DFT results

O′3-type Na3SbCo2O6, spin spiral, turn angle 120°; PBEsol; net magnetization: 0.00 μB per atom
Co4 Cu3 Fe1 (space group No. 47); PBEsol; net magnetization: 1.14 μB per atom
Co1 Ta1 W6 (space group No. 123); r²SCAN; net magnetization: 0.26 μB per atom
O9 V4 (space group No. 62), +1.5% [010] uniaxial strain, lateral dimensions fixed; HISS; net magnetization: 0.15 μB per atom
CdMn3Se2Te2 (space group R3m), at 2 GPa; LDA (remark: not the ground state); net magnetization: 1.83 μB per atom
Fe5 Si1 (space group No. 164); PBEsol+SOC; net magnetization: 1.69 μB per atom
O2 Te1 Tm2 (space group No. 164); SCAN+rVV10; net magnetization: 0.71 μB per atom
Fe2 Mn1 Si1 (space group No. 225); r²SCAN; net magnetization: 1.59 μB per atom [observed: saturation moment per atom = 0.575 μB (saturation magnetization)]